tetragonal AgGaSe$_{2}$ (P$\bar{4}$m2, no. 115), +0.8% uniaxial strain along [110]; HSE06; theoretical lowest direct band-gap energy E$_{dir}$ 0.921 eV [observed: unstrained AgGaSe2 (I-42d): band gap = 1.83 eV]
tetragonal HfRuPdGa (I$\bar{4}$m2, no. 119); PBEsol; formation energy per atom -0.7 eV atom⁻¹
Y3Lu3WO12 (R3); r2SCAN+D3(BJ); volume 13 Å³/atom
Bi2O2S (Pnnm); r2SCAN (remark: without LO-TO splitting); highest optical phonon frequency at Γ 547 1/cm
Ag2AlBSe4 (I-4); PBEsol; G$_{VRH}$ 17.81 GPa; isotropic Young's modulus in the Voigt–Reuss–Hill (VRH) scheme 49.36 GPa; highest phonon frequency at q = 0 for the cell used in the calculation 544.8 1/cm; ν$_{H}$ 0.386; polycrystalline P-wave velocity 4.157 km/s; v$_{t}$ (polycrystal) 1.792 km/s
monoclinic Hf$_{3}$SnSe$_{6}$Te$_{2}$ (P2/m, no. 10); mBEEF; density of states N(E) averaged over approximately E$_{F}$ ± 0.4 eV 0.148 states/eV per atom
VP (I41md); r2SCAN (remark: without LO-TO splitting); highest optical phonon frequency at Γ 408 1/cm
GaAlP2 (R3m), at 4.5 GPa; SevenNet-l3i5 (machine-learned potential); volume 20 Å³/atom
HfVAl2 (P4/mmm); MACE-MPA-0 (machine-learned potential); formation energy per atom -0.2 eV atom⁻¹
tetragonal Cu$_{2}$NiCo (P4/mmm, no. 123); HSE06; theoretical E$_{g}$ 0.0 eV
hexagonal ZrAuAg$_{4}$ (P6/mmm, no. 191); PBEsol; formation energy per atom 0.0 eV atom⁻¹
orthorhombic Hf$_{3}$InN (Pmmm, no. 47); PET-OMAD-S (machine-learned potential); volume 18 Å³/atom
rhombohedral Cs$_{5}$CuAs$_{2}$ (R$\bar{3}$m, no. 166); r2SCAN+D3(BJ)-ATM; direction-averaged hole mass m$_{h}$ (harmonic mean) 0.858 m₀; highest phonon frequency at q = 0 for the cell used in the calculation 262.9 1/cm
tetragonal Hf$_{2}$Au$_{3}$Cu (P4mm, no. 99); HSE06 (remark: doubtful: it includes the strain energy of another functional's geometry); formation energy per atom -0.5 eV atom⁻¹
orthorhombic Zr$_{2}$Ta$_{2}$C$_{3}$Si (Imm2, no. 44); PBEsol; density of states N(E) averaged over approximately E$_{F}$ ± 0.2 eV 0.273 states/eV per atom; G$_{VRH}$ 138.9 GPa; isotropic Young's modulus in the Voigt–Reuss–Hill (VRH) scheme 345.9 GPa; ν$_{H}$ 0.245; polycrystalline P-wave velocity 6.554 km/s; v$_{t}$ (polycrystal) 3.807 km/s
tetragonal AgInTe$_{2}$ (P$\bar{4}$m2, no. 115); HSE06; theoretical lowest direct band-gap energy E$_{dir}$ 0.666 eV [observed: AgInTe2 (I-42d): smallest direct gap = 1.12 eV (300 K, absorption)]
Hg3ZnSe2Te2 (Amm2); Stillinger-Weber (force field); lowest zone-center optical phonon frequency (negative if imaginary) 42.94 1/cm
tetragonal Gd$_{5}$In (P4/mmm, no. 123); PBEsol; net magnetic moment μ 6.2 μB per atom
Te2Se (R3m), -3% biaxial strain in the (0001) plane; MACE-MPA-0+D3(BJ) (machine-learned potential); E$_{strain}$ 11.09 meV atom⁻¹; mean biaxial stress (tension positive) -2.094 GPa
tetragonal Ta$_{7}$Mo (P4/mmm, no. 123); HSE06 (remark: without LO-TO splitting); highest optical phonon frequency at Γ 205 1/cm
triclinic Ag$_{2}$CdZn$_{3}$AlGaS$_{8}$ (P1, no. 1); r2SCAN; effective mass of electrons 0.20 m₀
orthorhombic MgCd$_{2}$HgSe$_{4}$ (Pmm2, no. 25); rMS-RPBEl; volume 29 Å³/atom
orthorhombic CoPS (Pmn2$_{1}$, no. 31), -2% uniaxial strain along [100]; PET-OMat-S (machine-learned potential); E$_{strain}$ 3.428 meV atom⁻¹; σ$_{uniaxial}$ (tensile > 0) -4.051 GPa
monoclinic Ca$_{2}$Mg$_{2}$PAsI$_{2}$ (P2/m, no. 10); LDA; volume 26 Å³/atom